Simulation summary

Within TPSS, dinickel boride (I4/mcm) (+2.4% [001] uniaxial strain, lateral dimensions fixed) is found to have a computed band gap of 0.0 eV. In experiments on unstrained Ni2B (I4/mcm), the band gap is 0 eV (metallic, no gap). Within HSE06 hybrid DFT, CsCl-type nickel monoaluminide is found to have a computed band gap of 0.0 eV. Measurements on it find a band gap of 0 eV (CsCl structure, metallic, no gap). Within HSE06 hybrid DFT, In₂PbGeTe₂ (Cm) (+3% biaxial strain parallel to (001)) is found to have a computed band gap of 0.0 eV. Within HSE06 hybrid DFT, ThCr2Si2-type BaRh₂As₂ is found to have a computed band gap of 0.0 eV. Within HSE06 hybrid DFT, YRuCu (Imma) (+2% biaxial strain parallel to (001)) is found to have a computed band gap of 0.0 eV. Within HISS, Pd2In3 (P-3m1) (+2% uniaxial strain along [11-20], other dimensions held) is found to have a computed band gap of 0.0 eV. Within rVV10, Sn₂PtS₂Se₄ (P3m1) is found to have a computed band gap of 0.0 eV. CdLa₃O (Pm3̄m) (+2% [110] uniaxial strain, lateral dimensions fixed) was studied in HSE12s, where its computed band gap equals 0.0 eV. Pb₂MgSnSe₄ (P2/m) was studied in HISS, where its computed band gap equals 0.3 eV. ordered Sr₀.₅Ba₀.₅F₂ (R3̄m) was studied in HSE06 hybrid DFT, where its computed band gap equals 8.7 eV. zinc germanium dinitride (R3̄m) was studied in HSE06 hybrid DFT, where its computed band gap equals 2.1 eV. When ZnGeN2 (Pna21) is measured, the band gap is 3.2 eV (powder, diffuse reflectance at room temperature). ordered TiIn₀.₅Al₀.₅ (I4̄m2) was studied in HISS+SOC, where its computed band gap equals 0.0 eV. Hf2Ti2C (P-3m1) was studied in HSE06 hybrid DFT, where its computed band gap equals 0.0 eV. HfZrCSb (P6̄m2) was studied in optB86b-vdW, where its computed band gap equals 0.0 eV. Within rVV10, TaTi₂Fe₃Co₃Si₃ (Imm2) is found to have a computed band gap of 0.0 eV. GeSb₄Se₇ (P3̄m1) ([11̄00], [0001] shear strain component = +1.5%) was studied in HSE06 hybrid DFT, where its computed band gap equals 0.4 eV.